GFN1-xTB (tight binding) gives Si2C3 (space group Imma) (+2.4% biaxial strain in the (010) plane) a computed electronic band gap of 0.00 eV.
DFT-r2SCAN predicts that PdCN2 (space group P63/mmc) has an average volume per atom of 11.2 A^3/atom.
DFT-HSE06 gives Cs2BaClI3 (space group Immm) a computed direct band gap of 4.665 eV.
DFT-PBEsol gives ordered ZnS0.5Se0.5 (space group #122) a density ρ of 4.835 g/cm³, a mean nearest-neighbor separation of 2.354 Å, an a of 5.498 Å, a unit-cell parameter c of 10.99 Å and an average nearest-neighbor distance at the 4-coordinate Zn site of 2.381 Å.
DFT-r2SCAN gives Ge3 Mg2 (space group #12) an average volume per atom of 19.2 A^3/atom.
DFT-PBEsol predicts that O2 Rb1 Yb1 (space group #166) (remark: doubtful) has a hole effective mass mh* harmonically averaged over directions of 0.906 mₑ.
DFT-HSE06 gives Mn1 Nb5 Rh4 (space group #123) an average volume per atom of 15.2 A^3/atom.
DFT-r2SCAN gives Al4 Ba1 Ca1 Se4 Te4 (space group #21) (-0.75% strain applied along the [010] axis) a hole effective mass mh* harmonically averaged over directions of 0.637 mₑ, a total energy per atom referenced to zero strain of 0.218 meV atom⁻¹ and an axial stress under uniaxial loading (tensile positive) of -0.281 GPa.
PBEsol+DMFT gives Cd2 Fe3 Sn1 (space group #123) a computed electronic band gap of 0.00 eV.
SevenNet-l3i5 (machine-learned potential) gives F6 Li2 Mo1 Na1 (space group #148) a K0 of 47 GPa.
DD-r2SCANH gives Ge1 Li1 Rh1 Ti1 (space group #216) (using the LiHfRhGe cell parameters) a computed electronic band gap of 1.52 eV.
LDA (VWN) gives ordered SnS1.5Te0.5 (space group #156) a density of states within about 0.2 eV of the Fermi energy of 0.265 states/eV per atom.
Experimentally, CrSi (P213) has a volume of 12.33 Å³/atom (diffraction). DFT-PBEsol gives CrSi (chromium monosilicide) (space group #14) an average volume per atom of 11.6 A^3/atom.
DFT-PBEsol gives Ag1 Rh7 (space group #166) a formation enthalpy of 0.06 eV/atom.
TPSS gives L12 TiPd3 (biaxial ε∥ = -2.4%, (111) plane) (remark: doubtful: the average over energy may be far from the value at the Fermi level itself, and can even change the other way) a density of states within about 0.2 eV of the Fermi energy of 0.526 states/eV per atom and a mean carrier speed at the Fermi energy of 2.212 10⁵ m/s.
DFT-HSE06 gives Fe2Co2Cu5Au3 (space group Cm) (-1% biaxial strain in the (001) plane) a magnetization M of 0.87 μ_B/atom.